First-principles data

Compound  Space group  Case  Functional  Remark  Result  experiment
CdCl$_{2}$  -  neutral vacancy on the Cl sublattice ($\mathrm{V_{Cl}}$) in a sheet, 36-site supercell  PBEsol  -  geometric thickness (center to center of the outermost atoms) 3.026 Å; average outward movement of the atoms coordinating the defect site -0.065 Å; displacement d$_{max}$ of the most displaced host atom 0.172 Å  -
orthorhombic MgSiN2  Pna21  O substituting for N (site 1 of 2), 12.5% O  TPSS  -  total magnetization of the cell 1 μ_B; maximum site-projected spin moment 0.231 μ_B  -
GeSiO$_{4}$  Cmmm  (100) surface, t$_{film}$ = 6.1 Å  HSE06@PBE  -  computed VBM–CBM gap 4.9 eV  -
HfTiN  Cmmm  -  PBEsol  without LO-TO splitting  highest-frequency Γ mode without LO–TO splitting 615 cm⁻¹  -
C11b NbSi$_{2}$  I4/mmm  (001) surface, t$_{film}$ = 16.4 Å  PBE  doubtful: it includes the strain energy of another functional's geometry  γ$_{surf}$ 1.8 J/m^2  -
Mg2CdPAs  P3m1  In substituting for Cd, 1 in 6  PBE  -  lattice parameter a 4.262 Å; cell parameter along the c axis 6.830 Å; average bond length at the dopant site (4 nearest neighbors) 2.692 Å; relative change in mean atomic volume 1.124 %  -
Na2MgS2  P-4m2  -  PBEsol  -  volume 25 Å³ per atom  -
NaLiNb$_{2}$O$_{6}$  R3  -  GW (G0W0@PBE)  -  computed VBM–CBM gap 4.6 eV  -
CsCl-type LaHg  Pm-3m  (110) surface, 13.8 Å film  PET-OMAD-S (machine-learned potential)  -  γ$_{surf}$ 0.6 J/m^2  -
Ta$_{3}$NbC$_{4}$  Cmmm  neutral vacancy on the C sublattice ($\mathrm{V_{C}}$) (next to 1 Nb and 5 Ta), pure-element reservoirs, 32-atom supercell  PET-OMAD-S (machine-learned potential)  -  formation energy E$_{f}$ 0.4 eV  -
Nb$_{2}$WMoS$_{8}$  Pmm2  -  r2SCAN  -  mean density of states in a window of roughly ±0.4 eV centred on E$_{F}$ 0.367 states/eV per atom  -
Mn$_{2}$RuPtP$_{2}$  Pmn2$_{1}$  Co-for-Mn substitution ($\mathrm{Co_{Mn}}$) (3-fold site), 12.5% Co-doped  revPBE  -  mean density of states in a window of roughly ±0.4 eV centred on E$_{F}$ 0.457 states/eV per atom; DOS spin polarization near E$_{F}$ -30.09 %; total magnetization of the cell 22.58 μ_B; maximum site-projected spin moment 3.117 μ_B  -
thortveitite (Sc$_{2}$Si$_{2}$O$_{7}$)  C2/m  (110) surface, t$_{film}$ = 5.1 Å  SevenNet-0+D3(BJ) (machine-learned potential)  -  γ$_{surf}$ 1.2 J/m^2  -
In$_{4}$AlP$_{5}$  R3m  -  PBEsol  -  bulk elastic modulus 70 GPa  -
LiS  P6$_{3}$/mmc  -  LDA  -  volume 15 Å³ per atom  -
In$_{2}$PSb  R$\bar{3}$m  -  PET-OMAD-S (machine-learned potential)  -  bulk elastic modulus 61 GPa  -
B1 NaI  -  Te-for-I substitution ($\mathrm{Te_{I}}$), 6.25% Te-doped  PBEsol  -  lattice parameter a 6.393 Å; average bond length at the dopant site (6 nearest neighbors) 3.197 Å; relative change in mean atomic volume 0.041 %  -
TaMo4  I4/m  (110) surface, 14.9 Å film  LDA  -  average nearest-neighbor distance 2.635 Å; distance between the top and bottom atomic planes of the slab 13.55 Å; separation of the closest pair of atoms 2.483 Å  -
In2GaAlN4  P3m1  (11-20) surface, 5.1 Å film  HSE06@PBE  -  computed VBM–CBM gap 1.6 eV  -
LiGaSe$_{2}$  I$\bar{4}$2d  -  r2SCAN  -  volume 23 Å³ per atom  LiGaSe2 (Pna21): volume 22.98 Å³/atom (diffraction)
ZrSnSe$_{4}$  C2/m  nanosheet, number of layers: 1  LDA  -  formation enthalpy -0.7 eV/atom  -
BN  P$\bar{6}$m2  neutral vacancy on the N sublattice ($\mathrm{V_{N}}$) (site 1 of 2), 48-atom supercell, N-rich conditions  r2SCAN  doubtful: it includes the strain energy of another functional's geometry  formation energy E$_{f}$ 8.3 eV  -
FeMn  Pm-3m  Ni substituting for Mn, 6.25% Ni  LDA  -  mean density of states in a window of roughly ±0.4 eV centred on E$_{F}$ 1.573 states/eV per atom; DOS spin polarization near E$_{F}$ 39.67 %; total magnetization of the cell 44.89 μ_B; maximum site-projected spin moment 1.618 μ_B  -
Mg2TiGeO6  R3  Si substituting for Ge, 1 in 4  vdW-DF  doubtful: it includes the strain energy of another functional's geometry  substitutional energy -3.0 eV  -
H$_{4}$MnO$_{2}$Cl$_{2}$  C2/m  -  TPSS  doubtful: it includes the strain energy of another functional's geometry  formation enthalpy -1.0 eV/atom  formation enthalpy -261 kcal/mol (298 K)
FeB-type TiSi  Pnma  (100) surface, 9.6 Å film  PET-OMat-S (machine-learned potential)  -  γ$_{surf}$ 2.3 J/m^2  -
LuCu$_{5}$  F$\bar{4}$3m  Pt-for-Cu substitution ($\mathrm{Pt_{Cu}}$) (6-fold site), sublattice concentration 1/20  PBE  -  substitutional energy -1.2 eV  -
CoNiCu$_{2}$  Cm  -  BLYP  doubtful: it includes the strain energy of another functional's geometry  formation enthalpy 0.1 eV/atom  -
BiSbMnFeO$_{6}$  R3  -  PET-OMat-S (machine-learned potential)  -  frequency of the highest optical mode at Γ in the computed cell 557.7 cm⁻¹  -
Hf$_{2}$Ta$_{3}$C$_{5}$  C2/m  -  r2SCAN  -  lattice parameter a 5.548 Å; lattice constant b 3.203 Å; cell parameter along the c axis 13.21 Å  -
LiPt$_{2}$  Fd$\bar{3}$m  Cd-for-Li substitution ($\mathrm{Cd_{Li}}$), sublattice concentration 1/8  PBE  -  substitutional energy 0.5 eV  -
Ta$_{2}$NbGe$_{3}$Si$_{3}$  C2  -  PET-OMat-S (machine-learned potential)  without LO-TO splitting  highest-frequency Γ mode without LO–TO splitting 360 cm⁻¹  -